Calculated properties

[PBE] CdZnSeTe (space group Pmm2), -2.4% equibiaxial strain in (100): lowest optical phonon frequency at Γ (imaginary shown as negative) = 43.18 cm⁻¹
[PBEsol] zinc-blende BP (space group F-43m), -3% equibiaxial strain in (111): strain energy per atom = 31.79 meV/atom, mean in-plane stress σ_∥ (positive = tensile) = -15.40 GPa
[PBEsol] TaNbC2 (space group P-6), +1.6% equibiaxial strain in (0001): calculated electronic band gap = 0.00 eV
[r2SCAN] CdO (space group Fm-3m), uniaxial strain ε = +1.6% along [110]: volume per atom = 13.2 Å^3/atom; vs experimental value: unstrained CdO (Fm-3m): volume = 12.94 Å³/atom (diffraction)